DFT results

DFT (r2SCAN) run on monoclinic Mo2NbTa4C7 (Cm, no. 8), Mn at the Mo position (Mn_Mo) (site 1 of 2), on 1 of 6 sublattice sites finished: lattice parameter along the a axis = 10.44 angstrom, b = 3.133 angstrom, unit cell dimension c = 9.398 angstrom, average distance from the impurity site to the 6 nearest atoms = 2.177 angstrom, change in average atomic volume = -0.244 %
hybrid DFT (HSE06) run on ramsdellite TiO2 (Pnma, no. 62), P at the Ti position (P_Ti), on 1 of 8 sublattice sites finished: lattice parameter along the a axis = 9.323 angstrom, b = 2.950 angstrom, unit cell dimension c = 4.765 angstrom, average distance from the impurity site to the 6 nearest atoms = 1.724 angstrom, change in average atomic volume = -3.826 %
DFT (r2SCAN) run on monoclinic Zn2STe (Cm, no. 8) finished: lattice parameter along the a axis = 7.052 angstrom, b = 4.071 angstrom, unit cell dimension c = 20.15 angstrom
DFT (r2SCAN) run on orthorhombic Cu2O3 (Fdd2, no. 43), Pd at the Cu position (Pd_Cu), on 1 of 12 sublattice sites finished: lattice parameter along the a axis = 9.717 angstrom, b = 12.23 angstrom, unit cell dimension c = 3.289 angstrom, average distance from the impurity site to the 4 nearest atoms = 1.984 angstrom, change in average atomic volume = -0.538 %
DFT (PBEsol) run on Y6As5S (C2/m), Gd substituting for Y (site 2 of 2), 1 in 18 finished: lattice parameter along the a axis = 6.996 angstrom, b = 12.11 angstrom, unit cell dimension c = 6.995 angstrom, average distance from the impurity site to the 6 nearest atoms = 2.863 angstrom, change in average atomic volume = 0.175 %
DFT (r2SCAN) run on rhombohedral Ge11Si5 (R3m, no. 160), Al at the Ge position (Al_Ge) (site 8 of 11), doped with 3.03% aluminum finished: lattice parameter along the a axis = 3.959 angstrom, unit cell dimension c = 77.51 angstrom, average distance from the impurity site to the 4 nearest atoms = 2.444 angstrom, change in average atomic volume = 0.271 %
DFT (PBEsol) run on tetragonal Al2Ir2FeMnHf2 (P-4m2, no. 115) finished: lattice parameter along the a axis = 4.342 angstrom, unit cell dimension c = 6.128 angstrom
DFT (r2SCAN) run on tetragonal Zn4MgTe5 (I-4m2, no. 119), Al at the Zn position (Al_Zn) (site 1 of 2), on 1 of 12 sublattice sites finished: lattice parameter along the a axis = 4.391 angstrom, unit cell dimension c = 31.12 angstrom, average distance from the impurity site to the 4 nearest atoms = 2.717 angstrom, change in average atomic volume = 1.488 %
DFT (r2SCAN) run on K2NaBP2 (C2/m) finished: lattice parameter along the a axis = 12.54 angstrom, b = 4.982 angstrom, unit cell dimension c = 12.09 angstrom; vs lab value: a = 12.561, b = 5.003, c = 12.092 Å (diffraction, on the paper's own axes)
DFT (r2SCAN) run on rhombohedral AlTi2C (R-3m, no. 166) finished: lattice parameter along the a axis = 3.056 angstrom, unit cell dimension c = 20.66 angstrom
DFT (r2SCAN) run on hexagonal Cu2Ni3Ca (P6/mmm, no. 191), Au at the Ni position (Au_Ni), on 1 of 18 sublattice sites finished: lattice parameter along the a axis = 4.930 angstrom, unit cell dimension c = 3.966 angstrom, average distance from the impurity site to the 8 nearest atoms = 2.570 angstrom, change in average atomic volume = 1.813 %
DFT (r2SCAN) run on orthorhombic Ga2In3As2Sb3 (F222, no. 22), Cd at the In position (Cd_In) (next to 4 As), on 1 of 9 sublattice sites finished: lattice parameter along the a axis = 6.184 angstrom, b = 6.171 angstrom, unit cell dimension c = 31.27 angstrom, average distance from the impurity site to the 4 nearest atoms = 2.652 angstrom, change in average atomic volume = -0.365 %
DFT (r2SCAN) run on monoclinic Ni2Ti3Si4 (C2/m, no. 12) finished: lattice parameter along the a axis = 9.273 angstrom, b = 3.837 angstrom, unit cell dimension c = 7.346 angstrom, density ρ = 5.090 g cm⁻³, average nearest-neighbor distance = 2.331 angstrom, β (conventional cell) = 111.3 °
r2SCAN+D3(BJ) run on monoclinic Sn3HfS2Se6 (Pm, no. 6) finished: lattice parameter along the a axis = 6.548 angstrom, b = 3.767 angstrom, unit cell dimension c = 12.38 angstrom
DFT (r2SCAN) run on kesterite-type ZnCu2GeTe4, In at the Ge position (In_Ge), on 1 of 5 sublattice sites finished: lattice parameter along the a axis = 6.034 angstrom, unit cell dimension c = 12.04 angstrom, average distance from the impurity site to the 4 nearest atoms = 2.790 angstrom, change in average atomic volume = 0.693 %
hybrid DFT (HSE06) run on alpha′-Ga2S3 (Cc, no. 9), Te at the Ga position (Te_Ga) (site 1 of 2), on 1 of 24 sublattice sites finished: lattice parameter along the a axis = 11.48 angstrom, b = 6.541 angstrom, unit cell dimension c = 7.103 angstrom, average distance from the impurity site to the 4 nearest atoms = 2.679 angstrom, change in average atomic volume = 1.797 %